{"formula": "CuSiO3·H2O dioptase", "xc": "PBE0", "remark": "in its own antiferromagnetic order", "magnetic moment [Bohr magnetons per atom]": 0.00}
{"formula": "α-TeO2", "sg": "P41212", "xc": "r²SCAN", "average volume per atom [Å³/atom]": 15.1, "experiment": "volume 14.70 Å³/atom (diffraction)"}
{"formula": "orthorhombic Ba2SiO4", "sg": "Pnma", "xc": "GGA-PBEsol", "ΔEf [eV atom⁻¹]": -3.08, "experiment": "formation enthalpy -544.8 kcal/mol"}
{"formula": "chalcopyrite copper thiogallate", "xc": "r²SCAN", "remark": "of the electrons alone, at long wavelengths", "refractive index": 2.73, "refractive index anisotropy (Δn)": 0.00705, "experiment": "refractive index 2.67 (chalcopyrite), size of the birefringence 0.0057 (ne < no)"}
{"formula": "BaPd(IO3)4", "sg": "P1", "xc": "RPBE", "remark": "it relaxed far from the starting structure", "calculated band gap Eg [eV]": 1.85, "experiment": "band gap 1.97 eV (UV-vis diffuse reflectance)"}
{"formula": "hexagonal gallium monosulfide", "xc": "B3LYP", "remark": "it relaxed far from the starting structure", "static dielectric constant ε0": 5.5, "experiment": "static permittivity 8.63 (average over crystal directions)"}
{"formula": "demicheleite-(Br) (BiSBr)", "sg": "Pnma", "case": "on the r2SCAN+rVV10 structure", "xc": "G₀W₀@PBE", "calculated band gap Eg [eV]": 2.66, "experiment": "band gap 1.95 eV (experimental value quoted from Springer Materials)"}
{"formula": "modified-fluorite ruthenium oxide", "xc": "rev-vdW-DF2", "average volume per atom [Å³/atom]": 9.5, "experiment": "RuO2 (P42/mnm): volume 10.46 Å³/atom (diffraction)"}
{"formula": "diamond (carbon)", "xc": "SCAN", "average volume per atom [Å³/atom]": 5.6, "experiment": "volume 5.67 Å³/atom (diffraction)"}
{"formula": "1T-CrTe2", "sg": "P-3m1", "xc": "r²SCAN+D4", "magnetic moment [Bohr magnetons per atom]": 0.85, "experiment": "saturation moment per atom 0.5667 μB"}
{"formula": "Li2PbGeS4", "sg": "I-42m", "xc": "vdW-DF3-opt2", "ΔEf [eV atom⁻¹]": -0.88}
{"formula": "chalcopyrite copper aluminium disulphide", "xc": "HSE06+D3", "bulk elastic modulus [GPa]": 91, "experiment": "bulk modulus 94 GPa (chalcopyrite)"}
{"formula": "alpha-CsCl", "sg": "Pm-3m", "xc": "SCAN", "longitudinal sound speed cl [km/s]": 3.12, "shear sound velocity [km/s]": 1.78, "Debye temperature θD [K]": 180, "experiment": "longitudinal speed of sound 2.809 km/s (CsCl type, 298 K, Hill average from single-crystal constants, ultrasonic pulse), transverse speed of sound 1.594 km/s (CsCl type, 286 K, Hill average from single-crystal constants, ultrasonic pulse), Debye temperature 174 K (CsCl type, calorimetric)"}
{"formula": "K2Sn2S5", "sg": "C2/c", "xc": "LAK", "average volume per atom [Å³/atom]": 27.1}
{"formula": "Cu2CoSnS4", "sg": "I-42m", "xc": "r²SCAN", "Co spin moment [μ_B]": 2.25}
{"formula": "ferroelectric lithium metatantalate", "xc": "vdW-DF3-opt2", "longitudinal sound speed cl [km/s]": 5.83, "shear sound velocity [km/s]": 3.48, "Debye temperature θD [K]": 522, "experiment": "longitudinal speed of sound 6.19 km/s, transverse speed of sound 3.514 km/s (trigonal, 298 K, Hill average of single-crystal elastic constants), Debye temperature 527.6 K (trigonal, 298 K, from elastic constants, Hill average of measured adiabatic single-crystal elastic constants)"}
{"formula": "L10 platinum manganese", "xc": "GGA-PBE", "lattice constant c [Å]": 3.715, "experiment": "c = 3.67 Å (powder)"}
{"formula": "NbF5 (niobium(V) fluoride)", "sg": "C2/m", "xc": "HSE", "remark": "it relaxed far from the starting structure", "lattice parameter a [Å]": 10.394, "b [Å]": 15.369, "lattice constant c [Å]": 5.746, "β angle [deg]": 93.76, "experiment": "a = 9.627, b = 14.456, c = 5.128 Å (293 K, powder XRD, on the paper's own axes)"}
{"formula": "BaZnOS (barium zinc oxysulfide)", "sg": "Cmcm", "xc": "revPBE", "average volume per atom [Å³/atom]": 20.6, "experiment": "volume 19.47 Å³/atom (240 K, diffraction)"}
{"formula": "Ca3Fe2Si3O12", "sg": "Ia-3d", "xc": "LAK", "calculated band gap Eg [eV]": 2.37}
{"formula": "Ca12Al14O33 (dodecacalcium hepta-aluminate)", "sg": "I-4", "xc": "r²SCAN", "remark": "without LO-TO splitting", "highest optical phonon frequency at Γ [1/cm]": 933}
{"formula": "chalcopyrite ZnSnP2", "sg": "I-42d", "xc": "PBE+D3", "bulk elastic modulus [GPa]": 72, "experiment": "bulk modulus 69.4 GPa (chalcopyrite, 298 K)"}
{"formula": "monoclinic gallia", "xc": "r²SCAN", "isotropic modulus of rigidity [GPa]": 79.4, "Poisson's ratio (polycrystalline average)": 0.310, "C11 [GPa]": 247, "C12 [GPa]": 129, "C13 [GPa]": 135, "C44 [GPa]": 54.9, "experiment": "shear modulus 88 GPa (β, single crystal), Poisson's ratio 0.31 (single crystal, resonant ultrasound spectroscopy)"}
{"formula": "Pd2HfGa", "sg": "Fm-3m", "xc": "PBE+D3", "magnetic moment [Bohr magnetons per atom]": 0.00}
{"formula": "kesterite CZGeS", "xc": "MS2", "ΔEf [eV atom⁻¹]": -0.42}
{"formula": "SbSBr (antimony sulfide bromide)", "sg": "Pnma", "xc": "r²SCAN+D4", "calculated Eg (direct) [eV]": 2.14, "experiment": "optical gap 2.2 eV (approximate, light absorption)"}
{"formula": "CsCl-type LuPd", "xc": "r²SCAN", "cohesive energy (Ec) [eV atom⁻¹]": 5.14}
{"formula": "Mn3O4", "sg": "I41/amd", "xc": "HSE", "remark": "the highest of several in any direction", "longitudinal optical phonon frequency at the Γ point [1/cm]": 724}
{"formula": "BSb (boron antimonide)", "sg": "F-43m", "xc": "LAK", "lattice parameter a [Å]": 5.326}
{"formula": "KH3Se2O6 (potassium trihydrogen selenite)", "sg": "Pbcn", "xc": "LDA", "average volume per atom [Å³/atom]": 11.7}
{"formula": "Na2SiO3 (disodium metasilicate)", "sg": "Cmc21", "xc": "B3LYP", "calculated band gap Eg [eV]": 5.95}
{"formula": "gillespite I (BaFeSi4O10)", "xc": "r²SCAN", "lattice parameter a [Å]": 7.531, "lattice constant c [Å]": 16.211, "experiment": "a = 7.495, c = 16.05 Å (gillespite, X-ray diffraction)"}